Computed values

Formula & Space group & Case & experimental value & Method & Cell volume per atom [Å³/atom] \\
\hline
PtHg$_7$ & Fm$\bar{3}$m & - & - & MACE-MPA-0 (machine-learned potential) & 23.0 \\
BaCuTe$_2$ & P4/nmm & -0.5% biaxial strain in the (001) plane & - & PBEsol & 29.2 \\
Lu$_3$O & P6$_3$/mcm & - & - & PET-OMat-S (machine-learned potential) & 21.7 \\
TaIr$_3$Ga$_2$ & P4/mmm & at 5 GPa & - & optB88-vdW & 14.6 \\
BaSrNi$_2$Zn$_2$Ge$_4$ & C222 & at 12 GPa & - & PBEsol & 16.8 \\
Cs$_4$Mg$_2$Cd$_2$Sb$_3$As & Fmm2 & - & - & PET-OMat-S (machine-learned potential) & 36.6 \\
U$_2$Fe$_3$Si & P6$_3$/mmc & - & - & MACE-MPA-0 (machine-learned potential) & 14.2 \\
C$_8$H$_{12}$O$_4$ & P$\bar{1}$ & - & volume 8.54 Å³/atom (298 K, diffraction) & HSE06+D3 & 8.0 \\